Calculated properties

Task: estimate the r2SCAN meta-GGA result for pyrochlore Yb<sub>2</sub>Ti<sub>2</sub>O<sub>7</sub> (remark: the magnetic order is undecided).
Answer: largest atomic moment 0.90 μB, magnetisation 0.19 T and lead of parallel spins over the best other order 1 meV per magnetic atom
In experiments on Yb2Ti2O7 (Fd-3m), the ordered moment is 0.95 μB (for Yb, at 0.06 K, by neutron diffraction, on a powder).

Task: estimate the r2SCAN meta-GGA result for Co<sub>2</sub>Cu<sub>3</sub> [R-3m].
Answer: largest atomic moment 1.94 μB, magnetisation 0.00 T, size of the spin polarisation at Fermi level 0.00 % and lead of parallel spins over the best other order -13 meV per magnetic atom

Q: What does r2SCAN meta-GGA give for Bi<sub>12</sub>CuIn<sub>3</sub>O<sub>28</sub> [C2] (remark: the magnetic order is undecided)?
A: The largest atomic moment is 0.99 μB, the magnetisation is 0.04 T and the lead of parallel spins over the best other order is 0.0 meV per magnetic atom.

Task: estimate the r2SCAN meta-GGA result for Li<sub>4</sub>Cu<sub>3</sub>Ni<sub>3</sub>Te<sub>2</sub>O<sub>16</sub> [C2].
Answer: largest atomic moment 1.71 μB, magnetisation 0.00 T and lead of parallel spins over the best other order -18 meV per magnetic atom

Task: estimate the r2SCAN meta-GGA result for MnCo3Ga4 [P4/mmm].
Answer: largest atomic moment 3.29 μB, magnetisation 0.22 T and size of the spin polarisation at Fermi level 38 %

Task: estimate the r2SCAN meta-GGA result for CuNb8Mo3O30(O2) [P1] (remark: the magnetic order is undecided).
Answer: largest atomic moment 0.40 μB, magnetisation 0.02 T and lead of parallel spins over the best other order 0.0 meV per magnetic atom

Q: What does r2SCAN meta-GGA give for Gd2SCl4 [C2/c] (remark: the magnetic order is undecided)?
A: The largest atomic moment is 6.97 μB, the magnetisation is 0.00 T and the lead of parallel spins over the best other order is -1 meV per magnetic atom.

Task: estimate the r2SCAN meta-GGA result for Zn<sub>3</sub>Mn<sub>2</sub>Ta<sub>4</sub>O<sub>16</sub> [P1].
Answer: largest atomic moment 3.26 μB, magnetisation 0.00 T and lead of parallel spins over the best other order -16 meV per magnetic atom

Task: estimate the r2SCAN+rVV10 result for TiSn<sub>23</sub>Ge<sub>8</sub>Te<sub>32</sub> [Cm] (remark: the magnetic order is undecided).
Answer: largest atomic moment 1.61 μB, magnetisation 0.01 T and lead of parallel spins over the best other order 0.0 meV per magnetic atom

Q: What does r2SCAN meta-GGA give for Hf<sub>2</sub>Ni<sub>3</sub>Rh<sub>3</sub> [Pmmm]?
A: The largest atomic moment is 0.55 μB, the magnetisation is 0.19 T, the size of the spin polarisation at Fermi level is 41 % and the lead of parallel spins over the best other order is 36 meV per magnetic atom.

Q: What does r2SCAN+rVV10 give for Fe4AlGe [C2/m]?
A: The largest atomic moment is 2.61 μB, the magnetisation is 1.58 T, the size of the spin polarisation at Fermi level is 30 % and the lead of parallel spins over the best other order is 89 meV per magnetic atom.

Task: estimate the r2SCAN meta-GGA result for CoZr<sub>31</sub>N<sub>32</sub> [Pm-3m] (remark: the magnetic order is undecided).
Answer: largest atomic moment 2.06 μB, magnetisation 0.04 T, size of the spin polarisation at Fermi level 2 % and lead of parallel spins over the best other order -5 meV per magnetic atom

Q: What does r2SCAN+rVV10 give for Sm<sub>16</sub>WZn<sub>7</sub>Sb<sub>32</sub> [I-42m] (remark: 4f moments left out)?
A: The largest atomic moment is 0.60 μB and the magnetisation is 0.02 T.

Q: What does HSE06 hybrid DFT give for Li<sub>4</sub>Mn(BO<sub>3</sub>)<sub>2</sub> [Pnnm]?
A: The largest atomic moment is 4.31 μB, the magnetisation is 0.00 T and the lead of parallel spins over the best other order is -1 meV per magnetic atom.

Task: estimate the r2SCAN meta-GGA result for MoRuP [Pnma].
Answer: largest atomic moment 0.49 μB, magnetisation 0.00 T, size of the spin polarisation at Fermi level 0.00 % and lead of parallel spins over the best other order -8 meV per magnetic atom

Task: estimate the r2SCAN meta-GGA result for Au8Sc7NbS16 [C2/m].
Answer: largest atomic moment 1.04 μB, magnetisation 0.00 T and lead of parallel spins over the best other order -9 meV per magnetic atom

Task: estimate the r2SCAN meta-GGA result for Heusler Fe<sub>2</sub>TiGa.
Answer: largest atomic moment 2.57 μB, magnetisation 0.82 T and size of the spin polarisation at Fermi level 67 %

Q: What does r2SCAN+rVV10 give for NaCuMnTe2 [P3m1]?
A: The largest atomic moment is 4.19 μB, the magnetisation is 0.00 T and the lead of parallel spins over the best other order is -86 meV per magnetic atom.

Task: estimate the r2SCAN meta-GGA result for SrCuF4 [I4/mcm].
Answer: largest atomic moment 0.76 μB, magnetisation 0.00 T and lead of parallel spins over the best other order -1 meV per magnetic atom

Q: What does r2SCAN meta-GGA give for Fe3Ga2 [R-3m]?
A: The largest atomic moment is 2.41 μB, the magnetisation is 1.11 T, the size of the spin polarisation at Fermi level is 36 % and the lead of parallel spins over the best other order is 13 meV per magnetic atom.

Q: What does r2SCAN meta-GGA give for CoRu<sub>5</sub>Al<sub>6</sub> [Cmmm]?
A: The largest atomic moment is 0.64 μB, the magnetisation is 0.00 T, the size of the spin polarisation at Fermi level is 0.00 % and the lead of parallel spins over the best other order is -6 meV per magnetic atom.

Q: What does r2SCAN+rVV10 give for CrSn<sub>24</sub>Ge<sub>7</sub>Te<sub>32</sub> [R3m]?
A: The largest atomic moment is 3.92 μB, the magnetisation is 0.02 T, the size of the spin polarisation at Fermi level is 83 % and the lead of parallel spins over the best other order is 17 meV per magnetic atom.

Task: estimate the r2SCAN+U result for Ca<sub>3</sub>NbV<sub>12</sub>O<sub>32</sub> [C2/m] (remark: the magnetic order is undecided).
Answer: largest atomic moment 1.42 μB, magnetisation 0.13 T, size of the spin polarisation at Fermi level 100 % and lead of parallel spins over the best other order 0.0 meV per magnetic atom

Q: What does r2SCAN meta-GGA give for Mg<sub>8</sub>In<sub>7</sub>WF<sub>40</sub> [C2] (remark: the magnetic order is undecided)?
A: The largest atomic moment is 1.41 μB, the magnetisation is 0.05 T and the lead of parallel spins over the best other order is 0.0 meV per magnetic atom.